Calculated properties

DFT-LDA predicts that ScB3N4 [Pmm2] (remark: doubtful) has a density of states N(E) averaged over approximately EF ± 0.2 eV of 0.105 states/eV per atom.

PBE0@PBE predicts that K3TaNb2O9 [#8] has a calculated E_gap of 4.55 eV.

DFT (PBE) predicts that DyNi3Cu2In [R-3m] has a formation energy from the elements of -0.29 eV per atom.

DFT-LDA predicts that RuAl2 [#139] has a calculated E_gap of 0.00 eV. Experimentally, RuAl2 (Fddd) has a band gap of 0.3 eV (polycrystal, 95% dense, Arrhenius fit of resistivity above 500 K).

Stillinger-Weber (force field) predicts that ordered Cd0.8Hg0.2S [#160] has a bulk modulus K of 62 GPa.

DFT (PBEsol) predicts that CdZn2SSe2 [#156] (at a pressure of 0.5 GPa) (remark: doubtful) has a relative permittivity εr (electronic contribution, averaged over directions) of 7.112.

PBE+D3(BJ) predicts that Sn2SSe3 [P3m1] (-1.5% biaxial strain in the (0001) plane) has an electron effective mass m* of 0.30 m₀.

HSEsol predicts that Gd3YNi4Sb4 [P-43m] (at 12 GPa) has a largest on-site spin moment of 7.000 Bohr magnetons.